Computed values

rhombohedral In3Al2PSb4 [R3m], +3% biaxial strain in the (0001) plane
functional: PBE0
calculated band gap: 0.65 eV

Lu2InS [R-3m]
functional: DFT (r2SCAN)
resistivity at 300 K: 34.0 μΩ cm

tetragonal beryllium hydride [I-42d], -1.2% uniaxial strain along [100]
functional: DFT (LDA)
calculated band gap: 4.29 eV

Na3As-type lithium phosphide
functional: DFT-PBEsol
lattice constant a: 4.201 Å
density: 1.500 g/cm³
experimental value: a = 4.273, c = 7.595 Å (Na3As type), density = 1.44 g/cm³ (hexagonal, calculated from X-ray cell)

orthorhombic SrZnPd4 [Cmmm]
functional: SevenNet-l3i5 (machine-learned potential)
volume: 18.9 Å³ per atom

monoclinic LaY2F3At6 [Cm]
functional: BEEF-vdW
calculated band gap: 1.99 eV

orthorhombic Mg3CdTe2S2 [Cmm2]
functional: N12-SX
calculated band gap: 2.34 eV

cubic TaNb3C4 [Pm-3m]
functional: DFT (LDA)
remark: without LO-TO splitting
top optical phonon: 611 cm⁻¹

triclinic ZnCd5S4Te2 [P1]
functional: Stillinger-Weber (force field)
transverse speed of sound in a polycrystal: 2.467 km/s
elastic Debye temperature: 273.6 K

tetragonal ZrW2B2 [I4/mmm]
functional: TM
density of states within about 0.2 eV of the Fermi level: 0.305 states/eV per atom

beta-tin nitride
functional: DFT-PBEsol
remark: doubtful: two programs disagree under PBEsol
energy of formation: 0.22 eV per atom

Pt5Tl [Cmmm]
functional: DFT-PBEsol
density of states within about 0.2 eV of the Fermi level: 0.978 states/eV per atom

tetragonal Cu5AuIn2 [I4/mmm]
functional: PET-OMAD-S (machine-learned potential)
lowest optical phonon at the zone centre (negative if imaginary): 30.83 cm⁻¹

trigonal RbLiZnF6 [P312], -0.75% uniaxial strain along [0001]
functional: DFT (r2SCAN)
remark: doubtful: the average over energy may be far from the value at the Fermi level itself, and can even change the other way
density of states within about 0.2 eV of the Fermi level: 1.140 states/eV per atom

tetragonal lanthanum niobate [I4_1/a], +1.5% uniaxial strain along [001]
functional: DFT-PBEsol
remark: without LO-TO splitting
top optical phonon: 793 cm⁻¹
experimental value: LaNbO4 (C2/c): highest zone-centre phonon = 803 cm⁻¹ (at room temperature, by Raman spectroscopy, on a polycrystal)

monoclinic CdHgZnS3 [Cm]
functional: DFT-PBEsol
lowest optical phonon at the zone centre (negative if imaginary): 35.72 cm⁻¹

orthorhombic BaCaCdAg [Amm2]
functional: DFT (r2SCAN)
density: 4.874 g/cm³
mean distance to the nearest neighbour: 3.130 Å
lattice constant a: 4.852 Å
lattice constant b: 4.418 Å
lattice constant c: 12.64 Å
mean distance from the Cd site to its 9 nearest neighbours: 3.324 Å

LiTaOsSi [F-43m]
functional: PET-OMat-S (machine-learned potential)
energy of formation: -0.48 eV per atom

tetragonal CaRuSi2 [P4/mmm]
functional: PET-OMAD-S (machine-learned potential)
lowest optical phonon at the zone centre (negative if imaginary): 127.0 cm⁻¹

tetragonal CuMgZnAlTe4 [I-4]
functional: DFT-PBEsol
longitudinal speed of sound in a polycrystal: 3.889 km/s
transverse speed of sound in a polycrystal: 1.991 km/s
elastic Debye temperature: 217.1 K

CdHg3S3Te [Pmn21]
functional: DFT-PBEsol
transverse speed of sound in a polycrystal: 1.434 km/s
elastic Debye temperature: 160.0 K

orthorhombic magnesium orthosilicate [Cmc2_1], -1.2% biaxial strain in the (001) plane
functional: rigid-ion Morse (force field)
volume: 9.0 Å³ per atom
experimental value: unstrained Mg2SiO4 (Pnma): volume = 10.37 Å³/atom (295 K, diffraction)

orthorhombic cadmium diphosphide [Pna2_1]
functional: DFT (r2SCAN)
lowest optical phonon at the zone centre (negative if imaginary): 57.27 cm⁻¹
mean lattice thermal conductivity at 300 K: 9.287 W/(m K)
mean lattice thermal conductivity at 300 K with a single isotope of each element: 9.475 W/(m K)
experimental value: CdP2 (P43212): thermal conductivity = 15 W/(m K) (single crystal, 300 K)

rhombohedral Ti3Co4Zn [R-3m]
functional: PBEsol+DMFT
largest lasting moment of a d shell in the paramagnet: 0.417 μB
largest instantaneous moment of a d shell: 1.621 μB
mass enhancement of the quasiparticles: 1.606

trigonal NbSnS2Se2 [P-3m1], +2.4% biaxial strain in the (0001) plane
functional: r2SCAN+D3(BJ)
remark: without LO-TO splitting
top optical phonon: 349 cm⁻¹

monoclinic Ag2CdSiSe2S2 [Pc]
functional: hybrid DFT (HSE06)
density: 4.965 g/cm³
mean distance to the nearest neighbour: 2.328 Å
lattice constant a: 6.740 Å
lattice constant b: 7.273 Å
lattice constant c: 10.35 Å
β of the conventional cell: 130.3 °

YIn4N5 [I-4m2]
functional: HISS
calculated band gap: 1.64 eV

Zn2GaPN4 [I-4], +3% biaxial strain in the (001) plane
functional: DFT (r2SCAN)
remark: without LO-TO splitting
top optical phonon: 863 cm⁻¹

rhombohedral Ir4Sb4TeSe3 [R3]
functional: PET-OMAD-S (machine-learned potential)
volume: 20.3 Å³ per atom

tetragonal NaH2N [P-42_1m], -0.5% biaxial strain in the (001) plane
functional: HSE06+D3
remark: doubtful: two programs disagree under rVV10
lattice constant c: 4.142 Å

rhombohedral CdMg3Se3Te [R3m]
functional: DFT (r2SCAN)
remark: without LO-TO splitting
top optical phonon: 297 cm⁻¹

orthorhombic Rh2CuZn3 [Cmmm]
functional: hybrid DFT (HSE06)
volume: 13.3 Å³ per atom